Simulation summary

trigonal Se1 Te1 Zn2 in P3m1
functional: PBE
ρ: 5.272 g/cm^3
mean NN distance: 2.536 Å
lattice parameter a: 4.212 Å
c-axis length: 6.915 Å
Zn-site bond length averaged over the 4 nearest neighbours: 2.586 Å

tetragonal As1 Cu2 P1 Pb1 in P4mm
functional: r2SCAN+D3(BJ)
mean density of states in a window of roughly ±0.2 eV centred on EF: 0.333 states/eV per atom

B3 ZnO, +3% isotropic strain within the (111) plane
functional: LDA
remark: without LO-TO splitting
highest optical phonon frequency at Γ: 379 1/cm
expt.: unstrained ZnO (P63mc): highest zone-centre phonon = 551.7 cm⁻¹ (single crystal, 10 K, inelastic neutron scattering)

orthorhombic Ir1 O8 Ru3 in Cmmm, -2% isotropic strain within the (010) plane
functional: r²SCAN
εzz (z normal to the (010) plane): 1.074 %

Li2Sr2PAs in Pmm2
functional: PBE
remark: doubtful
conduction-band effective mass: 0.86 m0

orthorhombic Hf3 O8 Zr1 in Pmm2, +1% axial strain in the [001] direction
functional: LDA
conduction-band effective mass: 0.92 m0

rock-salt SnSe in Fm-3m
functional: LDA
speed of sound (longitudinal, polycrystalline): 3.958 km/s
transverse acoustic velocity vT in polycrystalline form: 2.194 km/s
θD from the mean sound velocity: 247.0 K
expt.: SnSe (Pnma): transverse speed of sound = 1250 m/s (ultrasonic pulse echo), Debye temperature = 189 K (polycrystal, calorimetric, T^3 term of the low-temperature heat capacity); SnSe (α, Pnma): longitudinal speed of sound = 2717 m/s

monoclinic Mg1 O2 Zn1 in Cm, +1.5% [100] uniaxial strain, lateral dimensions fixed
functional: PBE
conduction-band effective mass: 0.26 m0

BaPd2Sb2 in P4/mmm, +2% biaxial strain in the (001) plane
functional: PBEsol
mean density of states in a window of roughly ±0.2 eV centred on EF: 0.353 states/eV per atom
E_strained − E_unstrained: 7.288 meV/atom
average in-plane normal stress (+ tensile, − compressive): 2.432 GPa

Hf3GeO8 in Cm
functional: PBEsol
remark: doubtful
ΔEf: -3.13 eV/atom

rhombohedral Pb1 Se2 Sn1 in R-3m, -3.6% isotropic strain within the (10-10) plane
functional: PBE
E_strained − E_unstrained: 20.17 meV/atom
average in-plane normal stress (+ tensile, − compressive): -3.151 GPa

W in Fm-3m
functional: PBE
mean density of states in a window of roughly ±0.2 eV centred on EF: 1.293 states/eV per atom
Fermi-surface average of vF: 4.781 10⁵ m/s

tetragonal Fe1 Nb5 Sn2 in I4/mcm
functional: PBE
volume: 18.4 Å³/atom

TiNbAlC in P-3m1, -3% uniaxial strain along [0001]
functional: PBEsol
mean density of states in a window of roughly ±0.4 eV centred on EF: 0.363 states/eV per atom
E_strained − E_unstrained: 10.01 meV/atom
σ (uniaxial, tension positive): -7.553 GPa

tetragonal Hf1 S1 Si1 in P4/nmm, -1% isotropic strain within the (001) plane
functional: PBEsol
remark: doubtful
d_max from Hf to its first coordination shell: 2.778 Å

Ga2InN3 in I4/mmm
functional: PET-OMat-S (machine-learned potential)
volume: 11.0 Å³/atom